Computed values

compound  symmetry  system  experimental value  method  atomic volume [Å^3/atom]
thiospinel CoNi2S4  Fd-3m  (100) biaxial strain, ε = +2%  -  r²SCAN  14.8
CuInF4  C2/m  (001) biaxial strain, ε = -1.6%  -  PET-OMat-S+D3(BJ) (machine-learned potential)  14.1
CdHgSSe  R3m  uniaxially strained by +1.6% along [0001]  -  LDA  26.3
Cs2NaYCl6  Fm-3m  at 1.5 GPa  Cs2NaYCl6 (Fm-3m) at ambient pressure: volume 30.97 Å³/atom (diffraction)  PBEsol  28.5